Computed values

Experimentally, Ba2BiTaO6 (R-3) has a band gap of 3.2 eV (film, 40 nm, optical absorption). monoclinic Ba₂BiTaO₆ (-0.75% uniaxial strain parallel to [001]) was studied in GLLB-SC, where its calculated bandgap equals 4.33 eV.